## orthorhombic HgSrBaP2 (Cmc2_1)
r²SCAN results
volume: 28.6 Å^3/atom

## tetragonal AlZn3Ca (I4mm)
optPBE-vdW results
volume: 19.9 Å^3/atom

## hexagonal HgSrSi (P6_3/mmc)
SCAN results
volume: 25.9 Å^3/atom

## monoclinic PtSnZrTe6 (Cm)
optPBE-vdW results
volume: 31.0 Å^3/atom

## cubic Cu4AgRh (F-43m)
vdW-DF-cx results
volume: 12.8 Å^3/atom

## orthorhombic ordered Rb0.5Li0.5Br (Immm), at 1.5 GPa
PBEsol results
volume: 28.3 Å^3/atom
measured: Rb0.5Li0.5Br (Cmcm) at ambient pressure: volume 31.56 Å³/atom (diffraction)

## orthorhombic Ti2Mg2SrO7 (Imm2)
PET-OMat-S+D3(BJ) (machine-learned potential) results
volume: 11.2 Å^3/atom

## orthorhombic Mg2SiO4 (Cmc2_1), +1.2% biaxial strain in the (001) plane
MS0 results
volume: 8.8 Å^3/atom
measured: unstrained Mg2SiO4 (Pnma): volume 10.37 Å³/atom (295 K, diffraction)

## orthorhombic ordered ZnS0.75Te0.25 (Amm2)
optB86b-vdW results
volume: 21.9 Å^3/atom

## cubic SnHg7 (Fm-3m)
r²SCAN results
volume: 25.6 Å^3/atom

## orthorhombic NiFrH (Cmcm)
optB88-vdW results
volume: 24.1 Å^3/atom

## hexagonal CuTi2C (P6_3/mmc)
SevenNet-l3i5 (machine-learned potential) results
volume: 13.0 Å^3/atom

## Ti2MoGeSi5 (C2)
optB88-vdW results
volume: 14.5 Å^3/atom

## tetragonal PdSc2Mg2 (I4/mmm)
PET-OMAD-S (machine-learned potential) results
volume: 20.7 Å^3/atom

## tetragonal GaIr2TiLa (I-4m2)
MS-PBEl results
volume: 19.2 Å^3/atom

## rhombohedral InTl2LuCl6 (R3)
PET-OMat-S (machine-learned potential) results
volume: 34.6 Å^3/atom

## TaBiO5 (P4/n)
PBEsol results
volume: 13.9 Å^3/atom

## rock-salt ZnO, -0.75% biaxial strain in the (110) plane
r²SCAN results
volume: 9.7 Å^3/atom
measured: unstrained ZnO (P63mc): volume 11.80 Å³/atom (diffraction)

## LiNbRhGa (F-43m)
PBEsol results
volume: 13.9 Å^3/atom

## tetragonal TaSi (I4_1/amd)
optB86b-vdW results
volume: 15.5 Å^3/atom

## CsKPdGe2 (P-6m2)
MS2 results
volume: 42.5 Å^3/atom

## orthorhombic GaIr (Pnma)
BEEF-vdW results
volume: 15.5 Å^3/atom
measured: GaIr (Pm-3m): volume 13.55 Å³/atom (diffraction)

## trigonal HgCd5Te6 (P31m)
PBEsol results
volume: 34.2 Å^3/atom

## trigonal AlGa3NAs3 (P3m1)
GFN1-xTB (tight binding) results
volume: 20.6 Å^3/atom

## rhombohedral Ga3In4P3As4 (R3m), -3% uniaxial strain along [0001]
PET-OMat-S (machine-learned potential) results
volume: 25.4 Å^3/atom

## Ge4Sn2S4TeSe (Cm), -1.5% biaxial strain in the (001) plane
r²SCAN results
remark: doubtful: it relaxed to a cell whose proportions differ from the given one's by over 8%
volume: 23.9 Å^3/atom

## rhombohedral Ag3SeF (R3)
PBEsol+D3 results
remark: doubtful: it relaxed to a cell whose proportions differ from the given one's by over 8%
volume: 17.9 Å^3/atom

## cubic HfO2 (Pa-3)
LDA results
volume: 11.1 Å^3/atom
measured: HfO2 (P21/c): volume 11.53 Å³/atom (diffraction)

## tetragonal Mg2CuPd (P4/mmm)
rMS-RPBEl results
volume: 15.9 Å^3/atom

## orthorhombic ordered Ba0.75Ca0.25Te (Cmmm), +2% biaxial strain in the (001) plane
r²SCAN results
volume: 42.2 Å^3/atom

## tetragonal V2ScLaO8 (I-4m2)
r²SCAN results
volume: 13.5 Å^3/atom

## trigonal Mo3WSSe7 (P3m1), at 6 GPa
PET-OMAD-S+D3(BJ) (machine-learned potential) results
volume: 17.2 Å^3/atom